Computed values

According to PW91, AgInSi (I4mm) has a density of states within about 0.2 eV of the Fermi level of 0.443 states/eV per atom and a mean Fermi velocity of 9.677 10⁵ m/s. At the r²SCAN level, YFe3 (R-3m) (-2.4% biaxial strain in the (0001) plane) shows a net moment of 1.6 μB per atom. In experiments on YFe3 (R-3m), the net moment is 1.33 μB/atom (at 2 K, by SQUID magnetometry, on a polycrystal). According to PBE, a 2D sheet of tungsten sulfide (WS2) (-1% in-plane biaxial strain) (remark: doubtful) has a mean electron mass of 0.32 electron masses. At the r²SCAN+D3(BJ) level, ordered GaP0.75As0.25 (Cm, no. 8) shows a longitudinal speed of sound in a polycrystal of 5.978 km/s, a transverse speed of sound in a polycrystal of 3.522 km/s and an elastic Debye temperature of 424.2 K.